Calculated properties

formula  space group  case  functional  remark  result  experiment
Fe5Ga  C2/m  no spin  DFT-PBEsol  -  V/N 11 Å³/atom  -
CoNi4Al5  P3m1  -3.6% biaxial strain in the (0001) plane  hybrid DFT (HSE06)  -  net spin moment 0.3 Bohr magnetons per atom  -
rhombohedral CuCPS  R3m  R3m ordering, 55% unlike pairs  DFT-PBEsol  -  energy measured from that of the R3m ordering with an unlike-pair fraction of 40% -34.41 meV per atom  -
MgCd3ZnS3Se2  Cm  Cm order with 42% unlike pairs  WC  doubtful: it includes the strain energy of another functional's geometry  energy measured from that of the Cm ordering with an unlike-pair fraction of 37% -9.021 meV per atom  -
trigonal In9PdNi5  P31m  -  hybrid DFT (HSE06)  -  enthalpy of formation -0.3 eV atom⁻¹  -
hexagonal CoMnSi  P-62m  -  LDA (VWN)  -  net spin moment 1.0 Bohr magnetons per atom  -
C2H6Cl5SeTa  Cmc21  -  ωB97X  -  calculated direct gap E_g,dir 8.171 eV  -
rhombohedral AgKCl3  R-3c  under biaxial strain of -0.8% in the (0001) plane  PET-OMat-S (machine-learned potential)  -  V/N 26 Å³/atom  -
rhombohedral BiAgTe2  R-3m  initial symmetry R-3m  MS2  -  V/N 28 Å³/atom  BiAgTe2 (P-3m1): volume 29.89 Å³/atom (diffraction)
triclinic C7H3ClN2O2  P-1  under 3 GPa pressure  r2SCAN+D3(BJ)  -  calculated direct gap E_g,dir 2.718 eV  -
LaCeCu2Ge2  P-6m2  -  MACE-MPA-0 (machine-learned potential)  -  V/N 21 Å³/atom  -
tetragonal InNi6Mn  P4/mmm  -  r2SCAN+SOC  -  electronic density of states near the Fermi level (within about 0.2 eV) 0.597 states/eV per atom; maximum spin magnetic moment on a single atom 3.617 Bohr magnetons; highest atom-resolved orbital moment m_L in absolute value 0.035 Bohr magnetons  -